Simulation summary

According to RPBE, the (010) surface plane of TiMo (No. 65) (film 21.0 angstroms in thickness) has a vacuum work function of 4.5 eV.

According to SCAN, Ge3C (No. 156) has a D(E) averaged from about 0.4 eV below to about 0.4 eV above EF of 0.182 states/eV per atom.

At the WC level, a nanosheet of 2H-TaS2 (No. 194) (1-layer slab) shows a vacuum work function of 5.9 eV. As measured, TaS2 (P63/mmc) has a work function of 5.6 eV.

At the WC level, the (010) surface of SnSiO4 (Cmmm) (6.4 Å film) shows an electron affinity (EA) of 6.3 eV.

According to DFT (PBE), the neutral Ge self-interstitial (Ge_i) in monoclinic In2Ge2O7 (calculated in a cell of 33 atoms) has a theoretical largest energy gap near the Fermi level of 1.409 eV and a theoretical occupied-unoccupied gap of 0.184 eV. Experiment gives undoped In2Ge2O7 (C2/m) a band gap of 4.43 eV.

At the DFT (r2SCAN) level, ordered KBr0.5Cl0.5 (No. 123) shows a theoretical E_gap of 5.4 eV.

According to HSE06@PBE, BiBr3 (No. 12) has a theoretical E_gap of 3.4 eV.

According to DFT (LDA), the (0001) surface plane of ilmenite ZnSnO3 (film 9.5 angstroms in thickness) has an electron affinity (EA) of 5.4 eV.

According to DFT (LDA), BeFeNiSi (No. 216) (remark: doubtful: it includes the strain energy of another functional's geometry) has a heat of formation of -0.6 eV per atom.

According to optB88-vdW, the (010) surface plane of Si2GeC (No. 8) (film 5.2 angstroms in thickness) (remark: doubtful: it includes the strain energy of another functional's geometry) has a specific surface energy of 1.0 J/m².

At the DFT (r2SCAN) level, Ni2ZnO4 (I41/a) shows a D(E) averaged from about 0.4 eV below to about 0.4 eV above EF of 0.351 states/eV per atom, a spin polarisation in the vicinity of the Fermi level of 99.97 % and a largest atomic spin magnetic moment of 0.908 μ_B.

At the optB88-vdW level, an As atom occupying a S lattice site (AsS) in 1T-LiTiS2 (25% As doping) shows a D(E) averaged from about 0.4 eV below to about 0.4 eV above EF of 0.455 states/eV per atom.